DFT results

PBEsol on HSE06 bands+SOC predicts that ordered Sc0.75In0.25N in No. 139 has an electron mobility at 300 K (mean over directions) of 389.7 cm²/(V s), an electron mobility at 300 K (in the basal plane) of 546.0 cm²/(V s), an electron mobility at 300 K (along c) of 77.10 cm²/(V s), a hole mobility at 300 K (mean over directions) of 151.6 cm²/(V s), a hole mobility at 300 K (in the basal plane) of 226.7 cm²/(V s) and a hole mobility at 300 K (along c) of 1.381 cm²/(V s).
Experimentally, unstrained GaS (P63/mmc) has an electron mobility of 12 cm²/(V s) (Hall mobility) and a hole mobility of 80 cm²/(V s) (295 K). PBEsol on HSE06 bands+SOC predicts that GaS (gallium(II) sulfide) in No. 166 (-2% uniaxial strain along [11-20]) has an electron mobility at 300 K (mean over directions) of 86.72 cm²/(V s), an electron mobility at 300 K (along the stress) of 54.21 cm²/(V s), an electron mobility at 300 K (across the stress, on average) of 103.0 cm²/(V s), a hole mobility at 300 K (mean over directions) of 62.33 cm²/(V s), a hole mobility at 300 K (along the stress) of 15.57 cm²/(V s) and a hole mobility at 300 K (across the stress, on average) of 85.71 cm²/(V s).
PBEsol on HSE06 bands+SOC gives AgLiTe in No. 216 an electron mobility at 300 K (mean over directions) of 524.5 cm²/(V s) and a hole mobility at 300 K (mean over directions) of 105.9 cm²/(V s).
Measurements on Zn2CaN2 (P-3m1) find an electron mobility of 12 cm²/(V s) (film, 150 nm, 295 K, Hall mobility, dc Hall effect), an electron mobility of 4.3 cm²/(V s) (film, 640 nm, 6e+13 carriers per cm³, 295 K, Hall mobility, ac-field Hall effect) and a hole mobility of 0.3 cm²/(V s) (film, 150 nm, 2e+13 carriers per cm³, 295 K, Hall mobility, ac-field Hall effect). PBEsol on HSE06 bands+SOC gives Zn2CaN2 in No. 164 an electron mobility at 300 K (mean over directions) of 726.4 cm²/(V s), an electron mobility at 300 K (in the basal plane) of 746.5 cm²/(V s), an electron mobility at 300 K (along c) of 686.2 cm²/(V s), a hole mobility at 300 K (mean over directions) of 76.70 cm²/(V s), a hole mobility at 300 K (in the basal plane) of 94.17 cm²/(V s) and a hole mobility at 300 K (along c) of 41.76 cm²/(V s).